DFT results

orthorhombic NiPtSi₂ [Pmn2₁], indium atom occupying a silicon lattice site (site 2 of 2), 25% In | PBEsol (remark: doubtful) | electronic DOS in a window of about ±0.4 eV centered on the Fermi energy 0.369 states/eV per atom
orthorhombic GeS [Pnma], sheet, 1 layer | r²SCAN | conduction band minimum below the vacuum level 3.3 eV; vs lab value: GeS (Pnma): electron affinity 4.11 eV (photoemission ionisation energy minus band gap)
rhombohedral HgSnSeTe [R3m], sheet, 1 layer | LDA (remark: doubtful) | valence band maximum below the vacuum level 4.7 eV
Ge4TeS3Se4, sheet | SevenNet-l3i5 (machine-learned potential) | enthalpy of mixing from the two-dimensional end members GeSSe and GeTeSe of the same structure type -6.293 meV per atom